First-principles data

formula & symmetry & case & theory & remark & calculated E$_{g}$ [eV] & lab value \\
\hline
PbSnO$_{2}$ & P4/nmm & 2D sheet, layer count 2 & r2SCAN+D3(BJ) & - & 1.93 & - \\
LiGe$_{2}$N$_{3}$ & Cmc2$_{1}$ & (110) slab, 9.6 Å thin film & r2SCAN & - & 2.88 & bulk LiGe2N3 (Cmc21): band gap 4.16 eV \\
hcp Sr & P63/mmc & (10-10) surface, 3.6 Å film & optB86b-vdW & - & 0.00 & bulk Sr (fcc, Fm-3m): band gap 0 eV (a metal, no gap) \\
Bi1 Br4 I2 In1 & P1, No. 1 & - & PBE0@PBE & - & 3.48 & - \\
NbOSe & P6$_{3}$mc & 2D sheet, layer count 2 & LDA & - & 0.00 & - \\
ordered Sn$_{0.25}$Ge$_{0.75}$Te & Cm & - & GLLB-SC & - & 0.50 & - \\
AlBr$_{3}$ & C2/m & 2D sheet, layer count 2 & HSE06@PBE & - & 5.02 & - \\
scheelite ThGeO$_{4}$ & - & (001) slab, 14.3 Å thin film & r2SCAN & - & 4.53 & - \\
ordered Cd$_{0.5}$Zn$_{0.5}$Se & Cm & (010) slab, 4.1 Å thin film & HSE06 & - & 3.36 & bulk Cd0.5Zn0.5Se (alloy, F-43m): band gap 2.1 eV (experimental value quoted from Adachi's 2009 compilation) \\
PaBr$_{4}$ & I4$_{1}$/amd & (101) slab, 11.8 Å thin film & r2SCAN & doubtful: the cells may differ in a second way, such as a distortion that only some of them made, so their differences needn't come from the stated change & 0.70 & - \\
AlPS$_{4}$ & I$\bar{4}$ & (100) slab, 8.3 Å thin film & HSEsol & - & 3.03 & - \\
SnGe$_{2}$Se$_{3}$ & Cm & (010) slab, 4.0 Å thin film & HSEsol & - & 1.57 & - \\